Computed values

DD-r2SCANH with spin-orbit coupling gives AlGeSe (R-3m) an excess of the smallest direct bandgap over the fundamental bandgap at the DD-r2SCANH level of 0.35 eV. HSE predicts that AcInO3 (Pnma) has a calculated E_gap of 3.97 eV. r²SCAN predicts that the (110) surface of Cs2NaGdHF5 (I4mm) has an ionization potential (IP) of 4.41 eV. r²SCAN predicts that a neutral N vacancy in Li2ScHfN3 (P2/m) has a change in net magnetic moment per vacancy of 0.00 Bohr magnetons. r²SCAN gives Cu in dilute solid solution in intermetallic RhIr8 (I4/mmm) a solution energy of Cu relative to its pure element of 0.38 eV, a solution energy of Cu referenced to its chemical potential at saturation of 0.38 eV, a Cu impurity relaxation volume Ω_rel of -2.0 Å3 and a solution enthalpy difference (at saturation minus from the element) of 0.00 eV. r²SCAN gives Cs3Ga3Te2S4 (C2/c) a density of 3.87 g cm⁻³, a formation energy ΔE_cp relative to the most competing phases of 31 meV/atom and an atomisation energy per atom of 3.35 eV/atom. r2SCAN+rVV10 predicts that a (301) slab of iridium fluoride (IrF3) (Im-3) (remark: may be polar) has a surface energy σ of 0.93 J/m^2. r²SCAN gives scandium titanium carbide (Sc2Ti6C7) (C2/m) (remark: the magnetic order is undecided) a largest site-resolved magnetic moment of 0.07 Bohr magnetons, a volume magnetization μ_0M of 0.06 T and a magnitude of the spin polarisation of the Fermi-level density of states of 25 %. HSE predicts that In7As5Te3 (Cm) has a calculated min. direct gap of 0.80 eV and a calculated band gap in the presence of spin-orbit coupling of 0.65 eV. r2SCAN+rVV10 gives HgGeSe (P21/m) a V/N of 24.3 Å³ per atom. r²SCAN gives a (22-1) slab of Na8SrZnW2N8 (C2) (remark: perhaps lowered by a distortion) a surface energy σ of 0.78 J/m^2. r²SCAN gives a (010) slab of tin niobium oxide (Sn2Nb2O7) (C2/m) a surface energy σ of 0.17 J/m^2. HSE06+D3 predicts that MgAl2Si2As2 (R-3m) has a V/N of 20.1 Å³ per atom. r2SCAN+rVV10 gives thallium neodymium telluride (TlNd4Te3) (I4/mmm) (remark: 4f moments left out) a net spin moment of 0.00 μ_B/atom. r²SCAN predicts that Cu11Hg4Si5Te20 (I-42m) has a formation enthalpy of -0.14 eV/atom. r2SCAN+rVV10 predicts that BiS (P-3m1) has a net spin moment of 0.00 μ_B/atom. r²SCAN predicts that intermetallic Pd5Pb3 (P2/c) has a formation enthalpy of -0.28 eV/atom. r²SCAN gives a (10-11) slab of intermetallic Fe2Co9Ru (P-3m1) an E_vac − E_F of 4.69 eV. r2SCAN+rVV10 predicts that CaSn2Se5 (Cmcm) has a V/N of 25.4 Å³ per atom. r²SCAN gives Y-124 (Ba2YCu4O8) a V/N of 13.4 Å³ per atom. When it is measured, the volume is 13.47 Å³/atom (diffraction). r2SCAN+rVV10 predicts that intermetallic VGa2Al (I-4m2) has a V/N of 14.2 Å³ per atom. r2SCAN, against HSE06's band edges predicts that a P atom occupying a S lattice site in magnesium mercury sulfide (Mg4HgS5) (I-4) has a donor energy level below the bottom of the conduction band of 2.16 eV, an acceptor charge transition level referenced to the VBM of 1.54 eV, a depth of the deepest CTL from the closest band edge of 1.54 eV, an acceptor-related emission peak energy of 1.35 eV and a classical capture barrier of 0.86 eV. r2SCAN+rVV10 predicts that a (10-10) slab of CaAlSbTe (P63mc) has an ionization potential (IP) of 4.97 eV. r²SCAN gives aluminum uranium molybdenum oxide (Al3UMo4O20) (P-1) (remark: the magnetic order is undecided) a net spin moment of 0.00 μ_B/atom. r2SCAN+U+rVV10 gives La2CuO4 (Cmce) a density of 7.12 g cm⁻³ and a formation energy ΔE_cp relative to the most competing phases of 12 meV/atom. Measurements on it find a density of 7.03 g/cm³ (single crystal, annealed in N2). r²SCAN predicts that a (100) slab of magnesium zinc indium sulfide (Mg11Zn4InS16) (I4/mmm) has a surface energy σ of 0.39 J/m^2. DD-RSH-CAM predicts that danburite (CaSi2B2O8) has a calculated bandgap difference (lowest direct − fundamental, DD-RSH-CAM) of 0.00 eV. r²SCAN gives W2OsRh3 (Pmn21) a density of 16.70 g cm⁻³, a formation energy ΔE_cp relative to the most competing phases of 45 meV/atom, an atomisation energy per atom of 6.90 eV/atom and a total DOS at the Fermi energy of 0.65 per eV per atom. r2SCAN+rVV10 gives Na17CaMg18RhBi17 (P4mm) a formation enthalpy of -0.49 eV/atom. r²SCAN gives nickel palladium silicide (NiPdSi2) (P21/m) a density of 6.86 g cm⁻³, a formation energy ΔE_cp relative to the most competing phases of 38 meV/atom, an atomisation energy per atom of 4.99 eV/atom and a total DOS at the Fermi energy of 0.32 per eV per atom. r²SCAN predicts that LiCa3YMg3S8 (R-3m) has a net spin moment of 0.00 μ_B/atom. r2SCAN+rVV10 gives a (0001) slab of indium gallium vanadium oxide (In2Ga2V2O11) (P321) a VBM depth below vacuum (semi-local functional) of 9.23 eV and an E_vac − E_CBM (semilocal DFT) of 5.98 eV.